{"formula": "tetragonal Ag2ClF", "sg": "P4/mmm, tetragonal", "xc": "r²SCAN", "formation energy [eV per atom]": -0.86}
{"formula": "Nb2Se3S", "case": "sheet", "xc": "revPBE", "remark": "doubtful: it includes the strain energy of another functional's geometry", "formation energy [eV per atom]": -0.88}
{"formula": "monoclinic ordered Ta0.4Nb0.6P", "sg": "C2/m, monoclinic", "xc": "LDA", "remark": "doubtful: it includes the strain energy of another functional's geometry", "formation energy [eV per atom]": -0.65}
{"formula": "Ti2Ru2AsP", "sg": "P-6", "xc": "r2SCAN+rVV10", "remark": "doubtful: it includes the strain energy of another functional's geometry", "formation energy [eV per atom]": -0.93}
{"formula": "Ag3Sn", "sg": "Fm-3m", "xc": "LAK", "remark": "doubtful: it includes the strain energy of another functional's geometry", "formation energy [eV per atom]": 0.19, "experiment": "Ag3Sn (Pmmn): formation enthalpy = -18.76 kJ/mol (298.15 K, solid-state EMF at 327-427 K)"}
{"formula": "monoclinic ordered WSe1.75Te0.25", "sg": "Cm, monoclinic", "xc": "PBE+D3(BJ)", "formation energy [eV per atom]": -0.48}
{"formula": "CdMn2ZnTe4", "sg": "Cm", "xc": "MACE-MPA-0 (machine-learned potential)", "formation energy [eV per atom]": -0.32}
{"formula": "HfNbB4", "sg": "P6/mmm", "xc": "LAK", "formation energy [eV per atom]": -0.86}